DFT results

Compound	Theory	Spin moment at the Cu site [Bohr magnetons]	measured
tolbachite (cupric chloride)	PBE	0.48	ordered moment 0.5 μB (for Cu, at 2 K, by neutron diffraction, on a powder)